Task: estimate the PET-OMat-S (machine-learned potential) result for AgCu2InBi2 (space group P-4m2).
Answer: average volume per atom 22.9 Å³ per atom

Task: estimate the PET-OMat-S (machine-learned potential) result for monoclinic Fe-Co-Pt compound Fe$_{3}$Co$_{3}$Pt$_{2}$ (space group P2$_{1}$/m, monoclinic) ((2,2) superlattice).
Answer: average volume per atom 11.6 Å³ per atom

Task: estimate the PET-OMat-S (machine-learned potential) result for rhombohedral Ta-Rh-Cu-Pt compound TaRhCuPt$_{3}$ (space group R3m, rhombohedral).
Answer: average volume per atom 15.5 Å³ per atom

Q: What does DFT-r2SCAN give for monoclinic Ba-Sr-Ag-Al compound BaSrAg$_{4}$Al$_{2}$ (space group C2/m, monoclinic) ((2,2) superlattice)?
A: The average volume per atom is 25.1 Å³ per atom.

Task: estimate the DFT-HSE06 result for wurtzite magnesium selenide (space group P6$_{3}$mc, hexagonal).
Answer: average volume per atom 26.3 Å³ per atom

Q: What does HSE06+D3 give for orthorhombic silicon(IV) selenide (space group Ibam, orthorhombic)?
A: The average volume per atom is 30.0 Å³ per atom.
In experiments on it, the volume is 28.28 Å³/atom (diffraction).

Q: What does PET-OMat-S (machine-learned potential) give for tetragonal Ti-Ni-Pt compound Ti$_{4}$NiPt (space group P4/nmm, tetragonal) ((2,2) superlattice)?
A: The average volume per atom is 15.4 Å³ per atom.

Q: What does HSEsol give for hexagonal Rb$_{2}$Zn$_{2}$AsP (space group P-6m2, hexagonal) ((1,1) superlattice)?
A: The average volume per atom is 26.7 Å³ per atom.

Q: What does DFT-r2SCAN give for MgAlGaSe4 (space group P222) (1 + 1 superlattice)?
A: The average volume per atom is 25.3 Å³ per atom.

Task: estimate the rVV10 result for tetragonal copper scandium sulfide CuScS$_{2}$ (space group I-42d, tetragonal).
Answer: average volume per atom 21.4 Å³ per atom
When CuScS2 (P3m1) is measured, the volume is 18.40 Å³/atom (diffraction).

Q: What does DFT-PBEsol give for orthorhombic Ta-Co-Pt-Al compound TaCoPtAl (space group Pmma, orthorhombic)?
A: The average volume per atom is 14.1 Å³ per atom.

Task: estimate the DFT-PBEsol result for Fe2CoNi4W (space group P4/mmm) (2 + 2 superlattice).
Answer: average volume per atom 11.0 Å³ per atom

Q: What does DFT-PBEsol give for tetragonal Sc$_{2}$Pt$_{2}$Pd$_{2}$ZnCd (space group P-4m2, tetragonal) ((1,1) superlattice)?
A: The average volume per atom is 16.0 Å³ per atom.

Q: What does DFT-PBEsol give for monoclinic cobalt iridium palladium silicide CoIr$_{2}$PdSi$_{4}$ (space group Pm, monoclinic)?
A: The average volume per atom is 13.6 Å³ per atom.

Task: estimate the DFT-r2SCAN result for orthorhombic Mo-Cr compound MoCr$_{5}$ (space group Cmmm, orthorhombic).
Answer: average volume per atom 12.0 Å³ per atom

Q: What does DFT-r2SCAN give for orthorhombic Y$_{2}$SiGe (space group Amm2, orthorhombic) ((1,1) superlattice)?
A: The average volume per atom is 22.2 Å³ per atom.

Task: estimate the r2SCAN+D3(BJ) result for trigonal vanadium(IV) telluride (space group P-3m1, trigonal).
Answer: average volume per atom 25.6 Å³ per atom
Measurements on VTe2 (C2/m) find a volume of 24.47 Å³/atom (diffraction).

Task: estimate the PET-OMat-S+D3(BJ) (machine-learned potential) result for α-cristobalite GeO2 (space group P41212).
Answer: average volume per atom 14.6 Å³ per atom
Experiment gives GeO2 (P42/mnm) a volume of 9.26 Å³/atom (diffraction).

Q: What does mBEEF give for Ca2Sn2AsP (space group P4mm)?
A: The average volume per atom is 26.8 Å³ per atom.

Task: estimate the SG4 result for orthorhombic Sn$_{3}$Ge$_{3}$S$_{2}$Se$_{2}$Te$_{2}$ (space group Pmm2, orthorhombic) ((1,1) superlattice).
Answer: average volume per atom 24.6 Å³ per atom

Task: estimate the DFT-r2SCAN result for YPtGe2 (space group Cmcm).
Answer: average volume per atom 19.6 Å³ per atom

Q: What does DFT-HSE06 give for tetragonal Hf-Zn-Sn compound Hf$_{4}$ZnSn (space group P4/mmm, tetragonal) ((1,1) superlattice)?
A: The average volume per atom is 21.2 Å³ per atom.

Task: estimate the DFT-PBEsol result for orthorhombic Cd$_{2}$SiGeN$_{4}$ (space group P222$_{1}$, orthorhombic) ((2,2) superlattice).
Answer: average volume per atom 12.4 Å³ per atom

Task: estimate the DFT (LDA) result for tetragonal perovskite barium metatitanate.
Answer: average volume per atom 12.3 Å³ per atom
Experimentally, it has a volume of 12.86 Å³/atom (diffraction).

Q: What does BLYP give for tetragonal magnesium ruthenium cobalt carbide MgRu$_{2}$CoC (space group P4/mmm, tetragonal)?
A: The average volume per atom is 13.0 Å³ per atom.

Q: What does DFT-PBEsol give for NbRu2Ti (space group P4/mmm)?
A: The average volume per atom is 14.8 Å³ per atom.

Q: What does DFT-HSE06 give for monoclinic AgLaPdPtAl$_{2}$ (space group P2/c, monoclinic) ((2,2) superlattice)?
A: The average volume per atom is 19.5 Å³ per atom.

Q: What does DFT-r2SCAN give for tetragonal magnesium manganese selenide MgMnSe$_{2}$ (space group P4/mmm, tetragonal) ((3,3) superlattice) (remark: not the ground state)?
A: The average volume per atom is 20.4 Å³ per atom.

Task: estimate the SCAN result for Ca2SiGeO6 (space group Fm-3m) (1 + 1 superlattice).
Answer: average volume per atom 9.7 Å³ per atom

Task: estimate the DFT (LDA) result for tetragonal Ta-Ag compound Ta$_{3}$Ag (space group P4/mmm, tetragonal).
Answer: average volume per atom 17.0 Å³ per atom

Task: estimate the r2SCAN+rVV10 result for orthorhombic barium silver sulfide BaAgS$_{2}$ (space group Cmcm, orthorhombic).
Answer: average volume per atom 26.0 Å³ per atom

Task: estimate the PET-OMAD-S (machine-learned potential) result for BaCdBiH (space group P4/nmm).
Answer: average volume per atom 24.8 Å³ per atom